DFT (PBEsol) predicts that VNbC (#156) (remark: without LO-TO splitting) has a highest Γ-point phonon frequency of 654 cm-1.
DFT (PBEsol) predicts that CdZnSeTe (#160) has a single-crystal elastic constant C44 of 16.29 GPa, a ν (Hill average) of 0.336, a longitudinal wave speed cL in a polycrystal of 3.561 km s⁻¹, a transverse elastic wave velocity in the polycrystal of 1.769 km s⁻¹ and a Debye temperature (elastic) of 194.4 K.
DFT (PBEsol) predicts that NiB (Cmcm) (-1.6% biaxial strain in the (100) plane) has a maximum first-shell B–neighbour separation r_max of 1.763 angstrom and a strain along the (100) plane normal of 1.912 %.
PET-OMAD-S (machine-learned potential) predicts that InBP2 (#160) has a formation energy of 0.1 eV/atom.
DFT (PBEsol) gives AuCuIn (#216) a direction-averaged resistivity scaling figure of merit (ρ0λ) of 8.392 10⁻¹⁶ Ω m².
WC gives rock-salt strontium selenide a me* of 0.37 m₀.
DFT (PBEsol) predicts that Mg3STe2 (I-4m2) has a formation energy of -1.0 eV/atom.
DFT (r2SCAN) predicts that TiNbN2 (P-3m1) has a lowest q = 0 optical phonon frequency ν_opt (minus sign if imaginary) of 127.2 cm-1.
DFT (PBEsol) predicts that CsCl-type TiRu (3 GPa) has a single-crystal elastic constant C44 of 98.81 GPa, a ν (Hill average) of 0.288, a longitudinal wave speed cL in a polycrystal of 6.800 km s⁻¹, a transverse elastic wave velocity in the polycrystal of 3.709 km s⁻¹ and a Debye temperature (elastic) of 511.8 K.
DFT (PBEsol) gives cadmium selenide (CdSe) (#194) a DOS within ~0.2 eV of EF of 0.028 states/eV per atom and an E − EWZ of 121.7 meV per atom.
HSE06@PBE predicts that BaSrNBr (#10) has a calculated energy gap of 2.2 eV.
PET-MAD-S 1.6+D3(BJ) (machine-learned potential) gives hexagonal lithium phosphide (#194) (+1% (11-20) biaxial strain) a V/N of 14 A^3/atom. Experimentally, unstrained Li3P (P63/mmc) has a volume of 14.63 Å³/atom (167 K, diffraction).
DFT (r2SCAN) gives SnSi3 (#42) (+0.5% (001) biaxial strain) a lattice parameter along the a axis of 4.044 angstrom, a cell length b of 9.688 angstrom, a cell length c of 10.14 angstrom, a volumetric mass density of 3.393 g/cm3, an average nearest-neighbor distance of 2.422 angstrom and a smallest first-neighbour distance of silicon of 2.377 angstrom.
WC gives TiPdGe (#216) (20 GPa) a calculated energy gap of 0.8 eV.
RPBE gives CaAl2Ge2 (P-3m1) a DOS within ~0.2 eV of EF of 0.114 states/eV per atom.
DFT (r2SCAN) gives NbRu2Ir (#123) a direction-averaged resistivity scaling figure of merit (ρ0λ) of 5.704 10⁻¹⁶ Ω m², a ρ0λ within the basal plane of 5.790 10⁻¹⁶ Ω m², a ρλ along the c-axis of 5.540 10⁻¹⁶ Ω m², a ν (Hill average) of 0.278, a longitudinal wave speed cL in a polycrystal of 6.118 km s⁻¹ and a transverse elastic wave velocity in the polycrystal of 3.395 km s⁻¹.